Simulation summary

CaPbCdO2Cl2 [Cm] by DFT (r2SCAN) => volume 21 Å³ per atom
intermetallic FeNi [C2/m] by DFT (r2SCAN) => volume 11 Å³ per atom; vs observed: FeNi (P4/mmm): volume = 11.49 Å³/atom (diffraction)